Computed values

With DFT-LDA, we obtain for AlCd$_2$LiSe$_4$ (space group I$\bar{4}$) a directionally averaged hole effective mass (harmonic mean) of 0.378 m₀.
With TASK, we obtain for Cu$_3$PdMg$_2$ (space group R$\bar{3}$m) a theoretical band gap E$_g$ of 0.00 eV.
Calculations on HgAsP (space group R3m) with r2SCAN meta-GGA yield an atomic volume of 26.0 Å³/atom.
With DFT-LDA, we obtain for In$_5$Pd (space group P4/mmm) (+0.75% uniaxial strain along [110]) a DOS within ~0.2 eV of E$_F$ of 0.365 states/eV per atom, a strain energy of 0.205 meV per atom and a uniaxial stress (tension positive) of 0.341 GPa.
With DFT (PBEsol), we obtain for Ni$_7$Sb (space group Fm$\bar{3}$m) an E$_f$ of -0.05 eV per atom.
With PBEsol+DMFT, we obtain for CdFe$_6$Ta (space group P4/mmm) a theoretical band gap E$_g$ of 0.00 eV.
Measurements on HfN (Fm-3m) find a shear modulus of 202 GPa (cubic), a Young's modulus of 464 GPa (NaCl type), a C11 of 679 GPa (rock salt) and a C12 of 119 GPa (rock salt). With DFT (PBEsol), we obtain for rock-salt HfN (space group Fm-3m) a DOS within ~0.2 eV of E$_F$ of 0.298 states/eV per atom, a mean Fermi velocity ⟨v$_F$⟩ of 11.01 10⁵ m/s, a modulus of rigidity (Hill average) of 170.3 GPa, an aggregate Young's modulus Y (VRH) of 428.2 GPa, a C11 of 657.0 GPa and a C12 of 112.1 GPa.
With r2SCAN meta-GGA, we obtain for Nb$_2$SrCa$_3$O$_9$ (space group P$\bar{3}$m1) an atomic volume of 15.0 Å³/atom.
Calculations on Ge3Se2Te (space group P3m1) with rev-vdW-DF2 yield a bulk modulus B of 40 GPa.
Calculations on SrMg5P4 (space group P-3m1) (+1.5% shear strain between [11-20] and [0001]) with GLLB-SC yield a theoretical band gap E$_g$ of 2.59 eV.
Calculations on BiSn$_2$LaO$_6$ (space group R$\bar{3}$) (+0.5% uniaxial strain along [11-20]) with r2SCAN meta-GGA yield a cell length a of 6.414 angstrom, a cell parameter along the c axis of 14.00 angstrom, a mass density of 6.774 g/cc, a mean nearest-neighbor separation of 2.175 angstrom, a shortest Sn–X distance (X in the first shell) of 2.229 angstrom and a distance from tin to the furthest atom in its first coordination sphere of 2.241 angstrom.
Calculations on SnBa$_2$Sb$_2$ (space group Immm) with AM05 yield a DOS within ~0.2 eV of E$_F$ of 0.462 states/eV per atom.
With PET-OMAD-S (machine-learned potential), we obtain for ZrPdGe (space group Pnma) a modulus of rigidity (Hill average) of 77.43 GPa, an aggregate Young's modulus Y (VRH) of 197.9 GPa, a ν$_H$ of 0.278, a longitudinal wave velocity of the polycrystalline aggregate of 5.305 km s⁻¹, a speed of sound (shear waves, polycrystal) of 2.942 km s⁻¹ and a θ$_D$^el of 381.5 K.
Calculations on Ag$_2$NiFe (space group P4mm) with r2SCAN meta-GGA yield a theoretical band gap E$_g$ of 0.00 eV.
Calculations on CoGa2O6 (space group Pnnm) with PET-OMat-S (machine-learned potential) yield a modulus of rigidity (Hill average) of 48.68 GPa, an aggregate Young's modulus Y (VRH) of 127.5 GPa, a ν$_H$ of 0.309, a longitudinal wave velocity of the polycrystalline aggregate of 5.858 km s⁻¹, a speed of sound (shear waves, polycrystal) of 3.078 km s⁻¹ and a θ$_D$^el of 466.9 K.
With mBEEF, we obtain for TaZrScO$_6$ (space group P4$_2$nm) (+2.25% shear strain between [001] and [110]) a directionally averaged hole effective mass (harmonic mean) of 2.150 m₀.
Calculations on Zr$_5$Te$_4$ (space group I4/m) (+3% uniaxial strain along [100], other dimensions held) with MS-PBEl yield a DOS within ~0.2 eV of E$_F$ of 0.638 states/eV per atom.
Calculations on WCrZr$_{10}$ (space group P$\bar{1}$) with DFT (PBEsol) (remark: without LO-TO splitting) yield a top zone-centre optical mode of 200 cm⁻¹.
With BEEF-vdW, we obtain for CdZnHgBeS$_4$ (space group Cm) a directionally averaged hole effective mass (harmonic mean) of 0.373 m₀.
Experiment gives unstrained Mn2CaSb2 (P-3m1) an ordered moment of 3.46 μB (for Mn, neutron diffraction). Calculations on Mn$_2$CaSb$_2$ (space group P$\bar{3}$m1) (+2% biaxial strain in the (0001) plane) with DFT-LDA (remark: not the ground state) yield a DOS within ~0.2 eV of E$_F$ of 1.333 states/eV per atom, a spin polarization near the Fermi level of -50.32 % and a maximum local spin moment of 3.761 μB.
Calculations on AuRbSe (space group Cmcm) (+2% biaxial strain in the (001) plane, other dimensions held) with DFT (PBEsol) yield a strain energy of 2.401 meV per atom and an average in-plane stress (tensile positive) of 0.594 GPa.
Calculations on Al$_6$InP$_7$ (space group R3m) (+1% uniaxial strain along [11-20]) with SevenNet-l3i5 (machine-learned potential) yield a strain energy of 0.700 meV per atom and a uniaxial stress (tension positive) of 1.042 GPa.
With r2SCAN meta-GGA, we obtain for BiCu$_3$S$_4$ (space group P$\bar{4}$3m) an atomic volume of 20.2 Å³/atom.
Calculations on PbCdMg$_3$SeTe$_4$ (space group Cm) with GAM yield a lowest optical phonon frequency at Γ (imaginary shown as negative) of 27.97 cm⁻¹, a mean clamped-ion dielectric constant of 6.539 and a mean long-wavelength refractive index of 2.557.
Calculations on Hf4IrRhCo2 (space group Amm2) with r2SCAN meta-GGA yield an atomic volume of 16.8 Å³/atom.
With HSEsol, we obtain for ZrMgLi$_2$SeS$_3$ (space group Pm) a theoretical band gap E$_g$ of 1.35 eV.
With GAM, we obtain for ZrMnY$_2$S$_6$ (space group R3) (spins parallel) an atomic volume of 24.0 Å³/atom.
Calculations on AlAg$_3$Ni$_3$Ru (space group R3m) with SevenNet-0 (machine-learned potential) yield a lowest optical phonon frequency at Γ (imaginary shown as negative) of 45.87 cm⁻¹.
With LAK, we obtain for calcium monoselenide (CaSe) (space group R$\bar{3}$m) (remark: doubtful) a directionally averaged hole effective mass (harmonic mean) of 1.301 m₀.
With DFT-LDA, we obtain for InCo$_2$U (space group Fm$\bar{3}$m) an E$_f$ of 0.02 eV per atom.
With r2SCAN meta-GGA, we obtain for chromium gallium carbide MAX phase (space group P6$_3$/mmc) (-1% biaxial strain in the (0001) plane) a power reflection coefficient at 589 nm of 47.79 %, a refractive index at 589 nm of 4.162, a k (589 nm) of 2.288, a refractive index at 193 nm of 1.891 and a k (193 nm) of 3.457.
With LMBJ, we obtain for Ga$_2$ScYN$_4$ (space group I$\bar{4}$m2) (remark: doubtful) a directionally averaged hole effective mass (harmonic mean) of 0.623 m₀.